DFT results

Within r2SCAN, Cs₂IrTe₃O₁₂ [No. 12] (600 K) is found to have a lattice contribution to the thermal conductivity of 1.8 W/(m K), an isotopically pure lattice thermal conductivity of 1.8 W/(m K), a lattice thermal conductivity of a polycrystal with 100 nm grains of 1.5 W/(m K), a thermal diffusivity of the lattice of 0.70 mm²/s, a volumetric heat capacity at constant volume of 2.61 MJ/(m³ K) and an anharmonic linewidth/frequency (heat-capacity-weighted, %) of 5.3.

Within r2SCAN, ScGaAl₂S₆ [No. 15] (300 K) is found to have an a-axis lattice thermal conductivity of 1.1 W/(m K), a κL along b of 1.1 W/(m K) and a κ_lat (c axis) of 1.6 W/(m K).

Sr2SeS [R-3m] (at 600 K) was studied in r²SCAN+rVV10, where its a-axis lattice thermal conductivity equals 3.8 W/(m K), its κL along b equals 3.8 W/(m K) and its κ_lat (c axis) equals 3.9 W/(m K).

3R-WSe2 [R3m] (at 300 K) was studied in r²SCAN+rVV10, where its a-axis lattice thermal conductivity equals 56 W/(m K), its κL along b equals 56 W/(m K) and its κ_lat (c axis) equals 2.0 W/(m K). Experiment gives WSe2 (P63/mmc) a thermal conductivity of 40 W/(m K) (in the basal plane, 295 K, time-domain thermoreflectance). Experiment gives WSe2 (phase not stated) a thermal conductivity of 0.05 W/(m K) (along c, record low value, not typical of bulk crystal).

Within r2SCAN, Zr₅Ge₃ [No. 193] (600 K) (remark: metallic, and in good metals electrons carry most of the heat; by r2SCAN, their part is 17 W/(m K) at 300 K; the lattice part leaves out scattering by electrons, so may be too high) is found to have an a-axis lattice thermal conductivity of 5.1 W/(m K), a κL along b of 5.1 W/(m K) and a κ_lat (c axis) of 7.8 W/(m K).

TiMnRhGe [No. 216] (600 K) was studied in r2SCAN, where its lattice contribution to the thermal conductivity equals 8.4 W/(m K), its isotopically pure lattice thermal conductivity equals 8.6 W/(m K), its lattice thermal conductivity of a polycrystal with 100 nm grains equals 6.8 W/(m K), its thermal diffusivity of the lattice equals 2.7 mm²/s, its volumetric heat capacity at constant volume equals 3.08 MJ/(m³ K) and its anharmonic linewidth/frequency (heat-capacity-weighted, %) equals 0.79.

Within r2SCAN, Ca₂LaTaO₆ [No. 7] (300 K) is found to have a lattice contribution to the thermal conductivity of 1.7 W/(m K), an isotopically pure lattice thermal conductivity of 1.7 W/(m K), a lattice thermal conductivity of a polycrystal with 100 nm grains of 1.4 W/(m K), a thermal diffusivity of the lattice of 0.71 mm²/s, a volumetric heat capacity at constant volume of 2.45 MJ/(m³ K) and an anharmonic linewidth/frequency (heat-capacity-weighted, %) of 4.7.

SrBON [No. 14] (300 K) was studied in r2SCAN, where its lattice contribution to the thermal conductivity equals 2.3 W/(m K), its isotopically pure lattice thermal conductivity equals 2.3 W/(m K), its lattice thermal conductivity of a polycrystal with 100 nm grains equals 1.8 W/(m K), its thermal diffusivity of the lattice equals 1.1 mm²/s, its volumetric heat capacity at constant volume equals 2.06 MJ/(m³ K) and its anharmonic linewidth/frequency (heat-capacity-weighted, %) equals 1.8.

SrRuVO₆ [No. 143] (300 K) was studied in r2SCAN, where its lattice contribution to the thermal conductivity equals 4.5 W/(m K), its isotopically pure lattice thermal conductivity equals 4.5 W/(m K), its lattice thermal conductivity of a polycrystal with 100 nm grains equals 3.4 W/(m K), its thermal diffusivity of the lattice equals 1.9 mm²/s, its volumetric heat capacity at constant volume equals 2.35 MJ/(m³ K) and its anharmonic linewidth/frequency (heat-capacity-weighted, %) equals 2.8.

Cu₂Cr₃GeS₈ [No. 166] (600 K) was studied in r2SCAN (remark: metallic, and in good metals electrons carry most of the heat; the lattice part leaves out scattering by electrons, so may be too high), where its a-axis lattice thermal conductivity equals 6.0 W/(m K), its κL along b equals 6.0 W/(m K) and its κ_lat (c axis) equals 5.8 W/(m K).

Within r2SCAN, Sr₄PtO₆ [No. 167] (300 K) is found to have a lattice contribution to the thermal conductivity of 3.7 W/(m K), an isotopically pure lattice thermal conductivity of 3.7 W/(m K), a lattice thermal conductivity of a polycrystal with 100 nm grains of 2.8 W/(m K), a thermal diffusivity of the lattice of 1.6 mm²/s, a volumetric heat capacity at constant volume of 2.35 MJ/(m³ K) and an anharmonic linewidth/frequency (heat-capacity-weighted, %) of 1.9.

Ge₃O₄ [No. 55] (600 K) was studied in r2SCAN, where its a-axis lattice thermal conductivity equals 3.5 W/(m K), its κL along b equals 2.2 W/(m K) and its κ_lat (c axis) equals 9.6 W/(m K).